Simulation summary

## Mg$_4$SnGeO$_8$ (P3m1)
r2SCAN+D3(BJ)-ATM results
V/N: 11.4 A^3/atom

## B$_4$As$_3$P (Cm)
PET-OMAD-S (machine-learned potential) results
V/N: 13.1 A^3/atom

## AuZn$_2$AlTe$_4$ (I$\bar{4}$2m)
HISS results
V/N: 29.1 A^3/atom

## D019 YMg3 (P63/mmc)
PBEsol results
V/N: 24.4 A^3/atom

## MgGeN$_2$ (P3m1)
LDA results
V/N: 11.6 A^3/atom

## HfTaPt$_{10}$ (C2/m), -3% biaxial strain in the (001) plane
PBEsol results
V/N: 15.1 A^3/atom

## CaPtAs$_2$O$_8$ (C2/m)
SevenNet-l3i5+D3(BJ) (machine-learned potential) results
V/N: 13.2 A^3/atom

## cesium potassium aluminum chloride (Cs2KAlCl6) (Fm-3m, No. 225)
LDA results
V/N: 27.3 A^3/atom

## BeLiVO4 (I-4), +1.5% biaxial strain in the (100) plane
optB88-vdW results
V/N: 11.3 A^3/atom

## In2BiSe (R-3m)
LDA results
V/N: 26.4 A^3/atom

## InO (I4/mmm)
r2SCAN results
V/N: 18.3 A^3/atom

## InAl$_3$PAs$_3$ (P3m1)
PET-MAD-S 1.6 (machine-learned potential) results
V/N: 23.6 A^3/atom

## CdSiN$_2$ (I$\bar{4}$2d), -2.4% biaxial strain in the (001) plane
SOGGA results
V/N: 11.5 A^3/atom

## Ta$_2$AuZn (P4/mmm)
r2SCAN results
V/N: 16.5 A^3/atom

## half-Heusler TiIrAs, at 2 GPa
PET-OMAD-S (machine-learned potential) results
V/N: 16.7 A^3/atom

## D022 VNi3 (I4/mmm), +1.6% uniaxial strain along [001]
r2SCAN results
V/N: 10.9 A^3/atom
lab value: unstrained VNi3 (I4/mmm): volume 11.31 Å³/atom (diffraction)